Calculated properties

compound, space group, system, method, remark, mean atomic volume [Å3/atom], experimental value
tetragonal sodium hexafluorotantalate, P4₂/mcm, -, DFT (PBEsol), -, 14.1, -
tetragonal Cs₂HfBr₅I, I4mm, +1% biaxial strain in the (110) plane, DFT (PBEsol), -, 36.8, -
SnSi3S8, C2, -, DFT (r2SCAN), -, 24.0, -
orthorhombic Ag₂CuPS₄, Ama2, -, DFT (r2SCAN), -, 19.8, -
tetragonal Mg₄RuAu₃, P4/mmm, -, PET-OMat-S (machine-learned potential), -, 17.3, -
triclinic CaSnCd₂O₄, P1, -, DFT (PBEsol), -, 16.9, -
tetragonal CaPd₂SiP, I4mm, -1% uniaxial strain along [100], DFT (PBEsol), -, 16.5, -
tetragonal Pb₃Cd₂S₅, I4/mmm, -0.75% biaxial strain in the (100) plane, DFT (PBEsol), -, 23.3, -
tetragonal Pd₅CuCd₄, P4/mmm, +4.5% uniaxial strain along [110], DFT (PBEsol), -, 16.1, -
monoclinic Cu₃Al₂InSe₆, C2, -, HSE06+D3, -, 22.3, -
trigonal Cr₂PdTe₆, P3̄1m, -0.5% uniaxial strain along [11-20], r²SCAN+rVV10, -, 25.9, -
TiMo3Se6Te2, Imm2, +1.5% biaxial strain in the (010) plane, r²SCAN+D3(BJ), -, 22.4, -
1T-TaTe2, P-3m1, -, SCAN+rVV10, -, 27.0, TaTe2 (C2/m): volume = 26.32 Å³/atom (diffraction)
N, P-1, at 3 GPa, PET-MAD-S 1.6+D3(BJ) (machine-learned potential), doubtful: it relaxed to a cell whose proportions differ from the given one's by over 8%, 15.4, -
orthorhombic Ga₂GeSe₅, Cmcm, -, DFT (PBEsol), -, 26.4, -
tetragonal ZrCo₂Si₂, I4/mmm, -, PET-OMat-S (machine-learned potential), -, 13.6, -
tetragonal NaLiBeGeSe₄, I4̄, +0.5% uniaxial strain along [001], PET-MAD-S 1.6 (machine-learned potential), -, 23.2, -
rhombohedral PdCu₂Li₂, R3̄m, -, DFT (PBEsol), -, 12.1, -
orthorhombic Sr₂CuAuIn₄, Amm2, -, r²SCAN+rVV10, -, 24.6, -
orthorhombic TlInCdGeSe₄, I222, -, DFT (PBEsol), -, 25.9, -
SnTe3, P4/nmm, started as P4/nmm, rVV10, -, 33.7, -
C8H14O4, P1, +1% biaxial strain in the (010) plane, r²SCAN+D3(BJ), -, 8.1, "unstrained C8H14O4 (P1): volume = 8.53 Å³/atom (296 K, diffraction)"
orthorhombic La₂CuN₃, Immm, +1.2% biaxial strain in the (100) plane, DFT (r2SCAN), -, 15.3, -
orthorhombic ordered Cs₀.₅Rb₀.₅LiCdTe₂, C222, -, MACE-MPA-0 (machine-learned potential), -, 35.1, -
cubic Ca₃MgO, Pm3̄m, -, DFT (PBEsol), -, 23.8, -
monoclinic Ni₂AgCu₂Al₅, C2/m, -2.4% biaxial strain in the (010) plane, EAM (force field), doubtful: it relaxed to a cell whose proportions differ from the given one's by over 8%, 15.7, -
BaSCl, C2/m, -, DFT (r2SCAN), -, 29.7, -
rhombohedral Ta₂ZnC, R3̄m, -, DFT (r2SCAN), -, 14.2, -
Fe₂AlB₂ MAB phase, -, spins parallel, MS-B86bl, -, 9.1, Fe2AlB2 (Cmmm): volume = 9.28 Å³/atom (diffraction)
Sc3Cu2Li, P4/mmm, -, PET-OMAD-S (machine-learned potential), -, 17.8, -
hexagonal Sc₅Ge₃, P6₃/mcm, +1.6% uniaxial strain along [1-100], PET-OMAD-S (machine-learned potential), -, 19.7, -
tetragonal ZrHg₂Sb, I4̄m2, -1.6% biaxial strain in the (001) plane, DFT (r2SCAN), -, 22.1, -